First-principles data

Ag2Au2In [C2/c] was studied in r2SCAN, where its formation enthalpy equals -0.1 eV/atom.
zinc-blende AlP [F-43m] was studied in r2SCAN, where its formation enthalpy equals -0.7 eV/atom. When it is measured, the formation enthalpy is -166.5 kJ/mol (single crystal, 298 K).
Within r2SCAN, V2WMo [Fm-3m] is found to have a formation enthalpy of -0.1 eV/atom.
Within r2SCAN, NbZn2Ga [P4/mmm] is found to have a formation enthalpy of -0.3 eV/atom.
Within r2SCAN+U, Li4Fe3GaO8 [R-3m] is found to have a formation enthalpy of -2.0 eV/atom.
NaGdTiO4 [Pbcm] was studied in r2SCAN+U, where its formation enthalpy equals -3.2 eV/atom.
MoFeSi [Pnma] was studied in r2SCAN, where its formation enthalpy equals -0.3 eV/atom.
Sc6Sb5Te [C2/m] was studied in r2SCAN, where its formation enthalpy equals -1.2 eV/atom.
K2NiF4-type Sr2CrO4 was studied in r2SCAN+U, where its formation enthalpy equals -2.8 eV/atom.
Within r2SCAN+U+rVV10, CrF5 [Pbcm] is found to have a formation enthalpy of -2.3 eV/atom. Measurements on it find a formation enthalpy of -1244 kJ/mol (give or take 0.021, at 298 K, from gas-phase and heterogeneous equilibria).
Within r2SCAN, LaNiO2(O2) [P-1] is found to have a formation enthalpy of -1.9 eV/atom.
Within r2SCAN, K-phase YSiO2N [C2/c] is found to have a formation enthalpy of -2.9 eV/atom.
CuMgInTe3 [Cm] was studied in r2SCAN+rVV10, where its formation enthalpy equals -0.5 eV/atom.
Hf3Nb2Ga3 [P63/mcm] was studied in r2SCAN, where its formation enthalpy equals -0.5 eV/atom.
Ca2NdNbO6 [P21] was studied in r2SCAN, where its formation enthalpy equals -3.4 eV/atom.
Within r2SCAN+rVV10, Na3AsS4 [I-43m] is found to have a formation enthalpy of -0.9 eV/atom.